Crystal & Space group & System & Theory & Result & measured \\
\hline
aluminate sodalite Sr4Al6O12Se & - & - & DFT-HSE06 & calculated least direct gap 4.14 eV; calculated band gap with spin-orbit coupling 4.05 eV & - \\
Pr3O4Br & Cmcm, no. 63 & - & DFT-HSE06 & energy of formation -3.27 eV per atom & - \\
Cs2SiSe4 & C2/m, no. 12 & - & r2SCAN+rVV10 & bulk modulus 17 GPa & - \\
LaAgO2 & R-3m, no. 166 & - & DD-RSH-CAM with spin-orbit coupling & calculated excess of the least direct gap over the band gap by DD-RSH-CAM 0.07 eV & - \\
GdScO3 (gadolinium scandium oxide) & P6_3cm, no. 185 & - & r2SCANh & calculated least direct gap 4.49 eV; calculated band gap with spin-orbit coupling 4.45 eV; density 6.06 g/cm³; energy above competing phases 31 meV/atom & GdScO3 (perovskite, Pnma): density 6.638 g/cm³ (from unit-cell volume) \\
CuZn2GaTe4 & I-42m & temperature: 900, carriers: holes, doping: 19 & DFT-r2SCAN & longitudinal modulus, as AMSET was given it 88 GPa & - \\
CaPrSi3 & Cmcm, no. 63 & - & DFT-r2SCAN & highest vibration at Γ, without the longitudinal shift 432 cm⁻¹; lowest optical vibration 51 cm⁻¹; frequency of Ca in step with its own copies 180 cm⁻¹ & - \\
chalcopyrite BeSiAs2 & - & - & DFT-HSE06 & lattice thermal conductivity along a at 300 K by the Boltzmann equation in HSE06 137.84 W/(m K); lattice thermal conductivity along b at 300 K by the Boltzmann equation in HSE06 137.84 W/(m K); lattice thermal conductivity along c at 300 K by the Boltzmann equation in HSE06 141.69 W/(m K); free path beyond which half of the heat is carried at 300 K by the Boltzmann equation in HSE06 441.1 nm; mean lattice thermal conductivity with one isotope of each element at 300 K by the Boltzmann equation in HSE06 140.55 W/(m K); share of the heat-carrying phonons' scattering that is by four-phonon collisions at 300 K by the Boltzmann equation in HSE06 14.0 % & - \\
HoMn6Sn6 & P6/mmm & - & DFT-r2SCAN & energy of formation -0.19 eV per atom & - \\
Mg4Te3S & R3m & - & r2SCAN+rVV10 & energy of formation -1.13 eV per atom & - \\
Be4Te3Se & P-4m2, no. 115 & temperature: 300, grain: 20 & DFT-PBEsol & lattice thermal conductivity along c at 300 K by the Boltzmann equation in PBEsol 35.45 W/(m K) & - \\
BaZn(BO3)F & P-6, no. 174 & - & DFT-HSE06 & calculated band gap 5.47 eV & optical gap 5.56 eV (UV cut-off) \\
NiAs-type titanium monosulphide & - & - & DFT-PBEsol & energy of formation -1.59 eV per atom & formation enthalpy -63.4 kcal/mol, or -1.37 eV/atom (298 K) \\
Pr2CuFeO6 & P21/c & - & r2SCAN+U & bulk modulus 168 GPa & - \\
LaPd2Al2 & P4/nmm, no. 129 & - & DFT-r2SCAN & ratio of the second-greatest to the greatest of the three principal plasma energies 1; share of sunlight that a flat surface absorbs 34 %; transmittance of daylight through a film 10 nm thick 38 %; plasmonic quality −ε1/ε2 at 633 nm 0.81; reflectance at 633 nm 66 %; contrast of the reflectance between polarisations at 633 nm 6 points & - \\
Zn2GeS4 & I-42m, no. 121 & - & HSEsol & electronic permittivity 5.28; lowest optical vibration at Γ 105 cm⁻¹; highest vibration at Γ, with the longitudinal shift 429 cm⁻¹ & - \\
Si2Te & Cmcm, no. 63 & - & r2SCAN+rVV10 & free path beyond which half of the heat is carried at 300 K by the Boltzmann equation in r2SCAN 36.2 nm; share of the heat-carrying phonons' scattering that is by four-phonon collisions at 300 K by the Boltzmann equation in r2SCAN 11.2 % & - \\
Hf2NiN & Cmcm & - & DFT-r2SCAN & energy of formation -1.12 eV per atom & - \\
KAgSe & P4/nmm, no. 129 & - & DFT-HSE06 & calculated band gap 1.43 eV & - \\
Zr3SnO8 & P1, no. 1 & temperature: 300 & DFT-r2SCAN & lattice thermal conductivity in its best direction at 300 K by the Boltzmann equation in r2SCAN 7.55 W/(m K); mean lattice thermal conductivity with one isotope of each element at 300 K by the Boltzmann equation in r2SCAN 6.82 W/(m K); share of the heat-carrying phonons' scattering that is by four-phonon collisions at 300 K by the Boltzmann equation in r2SCAN 4.0 %; free path beyond which half of the heat is carried at 300 K by the Boltzmann equation in r2SCAN 34.7 nm; lattice thermal conductivity along a at 300 K by the Boltzmann equation in r2SCAN 7.44 W/(m K); lattice thermal conductivity along b at 300 K by the Boltzmann equation in r2SCAN 6.71 W/(m K) & - \\
Cu2InAlSe4 & I-4, no. 82 & - & r2SCAN+rVV10 & mean electron mass 0.12 electron masses & - \\
Fe3Rh & Fm-3m, no. 225 & - & DFT-PBEsol & mean spin polarisation of a current that phonons alone scatter 74 %; largest spin polarisation along any direction of a current that phonons alone scatter 74 %; size of the mean spin polarisation of a current that phonons alone scatter 74 %; phonon-limited resistivity at 300 K along the best direction 7.51 μΩ cm & - \\
(10-12)-oriented Zr5Sb3S surface & P6_3/mcm, no. 193 & - & DFT-PBEsol & surface energy 1.33 J/m² & - \\
PbSe (lead monoselenide) & Cmcm, no. 63 & - & DFT-HSE06 & calculated least direct gap 1.33 eV & PbSe (rocksalt, Fm-3m): smallest direct gap 0.29 eV (300 K) \\
Sr2PdO4 & I4/mmm, no. 139 & - & DFT-r2SCAN & density 5.92 g/cm³; energy above competing phases 49 meV/atom; states at Fermi level 0.37 per eV per atom & - \\
InP3O9 (indium metaphosphate) & Cc, no. 9 & - & DFT-r2SCAN & electronic permittivity 2.55; lowest optical vibration at Γ 76 cm⁻¹; highest vibration at Γ, with the longitudinal shift 1330 cm⁻¹; mean frequency of the polar vibrations 236 cm⁻¹ & - \\
KBaLaWO6 & F-43m & - & DFT-r2SCAN & bulk modulus 129 GPa & - \\
ZnIn2SnP4 & I-4, no. 82 & - & DFT-r2SCAN & density 4.62 g/cm³; energy above competing phases 3 meV/atom; cohesive energy 3.21 eV/atom & - \\
Sc3TiNi4 & P4/mmm, no. 123 & - & DFT-r2SCAN & ratio of the second-greatest to the greatest of the three principal plasma energies 1; share of sunlight that a flat surface absorbs 42 %; transmittance of daylight through a film 10 nm thick 43 %; plasmonic quality −ε1/ε2 at 633 nm 0.00; reflectance at 633 nm 39 %; contrast of the reflectance between polarisations at 633 nm 7 points & - \\
Ba3Ti3O6(BO3)2 & P31m, no. 157 & - & G0W0 with spin-orbit coupling & calculated band gap 4.65 eV & - \\
InTeS & P21 & temperature: 900, bands: hse06, carriers: electrons, doping: 19 & AMSET without the carriers' screening of phonons (r2SCAN's bands fitted to HSE06's, with spin-orbit coupling) & mobility of electrons at 900 K by AMSET 7 cm²/(V s); mobility of electrons at 900 K by AMSET along the second-best axis 6 cm²/(V s); share of polar phonons in the pure crystal's scattering of electrons at 900 K 95 %; rate at which polar phonons scatter electrons in the pure crystal at 900 K 291.9 per ps; mobility with 10¹⁹ electrons per cm³ at 900 K by AMSET 6 cm²/(V s); conductivity with 10¹⁹ electrons per cm³ at 900 K by AMSET 10 S/cm & - \\
Zr8C3N4 & C2/m, no. 12 & - & DFT-r2SCAN & phonon-limited resistivity at 300 K along the best direction in r2SCAN 20.39 μΩ cm & - \\